Calculated properties

SevenNet-l3i5 (machine-learned potential) predicts that zinc-blende AlSb has a mean atomic volume of 30.3 Å^3/atom. When it is measured, the volume is 28.86 Å³/atom (diffraction).
DFT (PBEsol) predicts that the ruthenium cobalt silicide RuCo₂Si₆ in P-3m1, no. 164 (ε_biax = +2% in the (11-20) plane) has a mean atomic volume of 13.5 Å^3/atom.
PET-MAD-S 1.6 (machine-learned potential) predicts that Na₄BaS₂Cl₂ in P4/mmm, no. 123 has a mean atomic volume of 29.8 Å^3/atom.
r2SCAN meta-GGA predicts that Zr₂GeO₆ in I4/mmm, no. 139 has a mean atomic volume of 10.4 Å^3/atom.
vdW-DF-cx gives B2 VRu a mean atomic volume of 13.3 Å^3/atom. In the lab, VRu (Pm-3m) shows a volume of 13.37 Å³/atom (diffraction).
rev-vdW-DF2 gives hexagonal GeSb₂Te₄ a mean atomic volume of 30.0 Å^3/atom.
DFT (PBEsol) gives the tungsten cobalt silicide WCo₂Si in Fm-3m, no. 225 a mean atomic volume of 11.9 Å^3/atom.
DFT-LDA predicts that Se in C2/m, no. 12 (external pressure of 1.5 GPa) has a mean atomic volume of 22.0 Å^3/atom. In the lab, Se (P21/c) at ambient pressure shows a volume of 28.47 Å³/atom (173 K, diffraction).
DFT (PBEsol) predicts that Ti₂CrMoAl₁₂ intermetallic in P4/mmm, no. 123 (+1.5% [100] uniaxial strain) has a mean atomic volume of 15.1 Å^3/atom.
DFT-LDA predicts that B32 LiZn has a mean atomic volume of 13.0 Å^3/atom. Experimentally, it has a volume of 15.14 Å³/atom (diffraction).
r2SCAN meta-GGA gives AlBAs2 in I212121 a mean atomic volume of 18.0 Å^3/atom.
GFN1-xTB (tight binding) gives the indium gallium aluminum phosphide In₂GaAl₂P₅ in R3m, no. 160 (+1.2% [1-100] uniaxial strain) a mean atomic volume of 23.5 Å^3/atom.
SevenNet-0 (machine-learned potential) predicts that thortveitite-type Mg₂As₂O₇ has a mean atomic volume of 12.3 Å^3/atom. When it is measured, the volume is 11.77 Å³/atom (diffraction).
DFT-LDA gives CaTiO₂Se in Pmm2, no. 25 a mean atomic volume of 15.2 Å^3/atom.
MACE-MPA-0 (machine-learned potential) gives MgCd4Te5 in Imm2 (+1.2% biaxial strain in the (010) plane) a mean atomic volume of 36.9 Å^3/atom.
DFT (PBEsol) predicts that the ruthenium nickel silicide RuNi₂Si₆ in P-3m1, no. 164 (ε_biax = +1.6% in the (0001) plane) has a mean atomic volume of 13.9 Å^3/atom.
DFT (PBEsol) predicts that the strontium magnesium tungsten oxide Sr₂MgWO₆ in P4/mcc, no. 124 has a mean atomic volume of 12.5 Å^3/atom.
SevenNet-l3i5 (machine-learned potential) predicts that ordered Mg₀.₂₅Zn₀.₇₅O in C2/m, no. 12 has a mean atomic volume of 10.1 Å^3/atom.
MACE-MPA-0 (machine-learned potential) predicts that the strontium hafnium titanium oxide Sr₂HfTiO₆ in I4/m, no. 87 (+2% [110] uniaxial strain) has a mean atomic volume of 13.2 Å^3/atom.
rev-vdW-DF2 predicts that ZrPtSb2Br2 in Pm has a mean atomic volume of 26.8 Å^3/atom.
GFN1-xTB (tight binding) predicts that wurtzite GaP in P63mc has a mean atomic volume of 22.5 Å^3/atom. In experiments on GaP (F-43m), the volume is 20.24 Å³/atom (diffraction).
MACE-MPA-0 (machine-learned potential) predicts that InAl₂BN₄ in P3m1, no. 156 has a mean atomic volume of 10.7 Å^3/atom.
GFN1-xTB (tight binding) gives WMo₃S₆Se₂ in P3m1, no. 156 (ε_biax = +3% in the (0001) plane) (remark: doubtful: it relaxed to a cell whose proportions differ from the given one's by over 8%) a mean atomic volume of 19.0 Å^3/atom.
DFT (PBEsol) gives the hafnium tungsten oxide HfWO₅ in Pmc2₁, no. 26 a mean atomic volume of 17.1 Å^3/atom.